Within PBEsol, NiAs-type scandium monotelluride [P6_3/mmc, no. 194] (initially NiAs-type) is found to have a DOS within ~0.2 eV of EF of 0.772 states/eV per atom and an average Fermi velocity of 3.457 10⁵ m/s. Within PET-MAD-S 1.6 (machine-learned potential), PdSe2 (palladium diselenide) [Pa-3, no. 205] (under biaxial strain of -0.8% in the (111) plane) is found to have an atomic volume of 20 A^3/atom. When unstrained PdSe2 (Pbca) is measured, the volume is 21.20 Å³/atom (diffraction). CdHg2SeTe2 [P3m1, no. 156] (shear strain of +3.6% between the [1-100] and [11-20] directions) was studied in PBE, where its strain energy per atom equals 1.902 meV per atom and its shearing stress (τ) equals 0.528 GPa. A 2D sheet of Bi5SbTe9 (biaxially strained in plane by -1%) was studied in HSEsol, where its computed bandgap energy equals 1.3 eV. Within PBE, TaZrCu [I4mm] is found to have a DOS within ~0.2 eV of EF of 0.941 states/eV per atom. Within PBEsol, BaMgTe2O7 [Ama2, no. 40] (uniaxial strain ∥ [100]: +1.5%) (remark: doubtful) is found to have an orientationally averaged effective hole mass (harmonic average) of 1.864 m_e. Within PBE, CuInO2 (copper indium oxide) [P4mm, no. 99] (pressure: 1.5 GPa) is found to have a lattice parameter a of 3.974 angstrom, a c of 3.187 angstrom, a ρ of 6.942 g/cm^3, an average nearest-neighbor distance of 2.070 angstrom, a minimum first-shell coordination distance d_min of Cu of 1.999 angstrom and a d_max from Cu to its first coordination shell of 1.999 angstrom. Within LDA, MgCdGe2O6 [R3, no. 146] is found to have an atomic volume of 10 A^3/atom. NiSi2 (nickel disilicide) [I4/mmm, no. 139] was studied in PET-OMat-S (machine-learned potential), where its atomic volume equals 13 A^3/atom. Measurements on NiSi2 (Fm-3m) find a volume of 13.17 Å³/atom (diffraction). As2SiMoO8 [Pm] was studied in RPBE, where its average electron effective mass equals 1.70 m_e. Within PBEsol, Zn2SeTe [Pmn21] is found to have a bulk modulus of 56 GPa. Within PET-OMat-S (machine-learned potential), Cd4HgS5 [Imm2, no. 44] is found to have an atomic volume of 26 A^3/atom. Within HSE03, Ga3P2As [P3m1, no. 156] is found to have a computed bandgap energy of 1.7 eV. Within PBEsol, CoAl2 [P-3m1, no. 164] is found to have a DOS within ~0.2 eV of EF of 0.612 states/eV per atom, a near-EF spin polarization of -3.75 % and a highest spin magnetic moment among all atomic sites of 0.422 Bohr magnetons. Within PBEsol, Ca4ZrO6 [R-3c, no. 167] is found to have a computed minimum direct energy gap of 3.576 eV. Within GFN1-xTB (tight binding), Si3Ge5 [P-43m, no. 215] is found to have an atomic volume of 23 A^3/atom. Ti4CN3 [Cmmm, no. 65] (uniaxial strain ∥ [001]: +0.8%) was studied in PBE, where its d_max from C to its first coordination shell equals 2.131 angstrom and its average Poisson strain equals -0.176 %. GaAl3B2As6 [Cm, no. 8] (under biaxial strain of -1.5% in the (001) plane) was studied in PBE, where its lattice parameter a equals 14.15 angstrom, its b equals 3.737 angstrom, its c equals 9.246 angstrom, its ρ equals 4.371 g/cm^3, its average nearest-neighbor distance equals 2.249 angstrom and its minimum first-shell coordination distance d_min of Al equals 2.398 angstrom. Within PBE, In2PO5 [P-1, no. 2] (under biaxial strain of -0.5% in the (001) plane) is found to have a computed bandgap energy of 2.3 eV. Pd4GeSi [P-6m2, no. 187] was studied in PBEsol, where its ρ equals 10.24 g/cm^3, its average nearest-neighbor distance equals 2.535 angstrom, its lattice parameter a equals 4.208 angstrom, its c equals 5.568 angstrom and its average distance from the Pd site to its first coordination shell equals 2.753 angstrom. Within PET-OMat-S (machine-learned potential), YSc2InN4 [I-4m2, no. 119] (under biaxial strain of -1.2% in the (110) plane) is found to have a strain energy per atom of 4.478 meV per atom and a mean in-plane stress σ∥ (positive = tensile) of -4.681 GPa. InGe2NbO6 [P4/mmm, no. 123] was studied in PBE, where its orientationally averaged effective hole mass (harmonic average) equals 1.038 m_e. Within r²SCAN+D3(BJ)-ATM, CdCl2 (cadmium(II) chloride) [R-3m, no. 166] (under biaxial strain of -1% in the (0001) plane) is found to have an atomic volume of 25 A^3/atom. Experimentally, unstrained CdCl2 (R-3m) has a volume of 24.94 Å³/atom (diffraction). Mg2CuPAs [P3m1, no. 156] was studied in PET-OMAD-S (machine-learned potential), where its bulk modulus equals 66 GPa. SiSn [P3m1, no. 156] (+3% biaxial strain in (0001), no Poisson relaxation) was studied in r2SCAN, where its DOS within ~0.2 eV of EF equals 0.115 states/eV per atom. Within r2SCAN, Ge2SSe [R-3m, no. 166] is found to have an atomic volume of 21 A^3/atom. calcite-type gallium orthoborate was studied in HSE06, where its computed minimum direct energy gap equals 5.733 eV. Within PBE, W2MoO9 [Cmmm] (remark: doubtful: the gap is so narrow that the bands may be inverted) is found to have an orientationally averaged effective hole mass (harmonic average) of 1.915 m_e. Within PBE, Ni2AsSb [P-6m2, no. 187] (pressure: 8 GPa) is found to have a DOS within ~0.2 eV of EF of 0.488 states/eV per atom and an average Fermi velocity of 6.061 10⁵ m/s. Ba2TiSnO6 [Pmm2, no. 25] was studied in PBE, where its computed bandgap energy equals 1.7 eV. Within PBE, a 2D sheet of Zr2Pt2S4Te3Se (remark: doubtful) is found to have a DOS within ~0.2 eV of EF of 0.300 states/eV per atom. Within r2SCAN, SiC (carborundum) [R-3m, no. 166] is found to have a computed bandgap energy of 0.7 eV. Experimentally, SiC (3C) has a band gap of 2.3 eV (indirect; same value listed for 0 K and room temperature).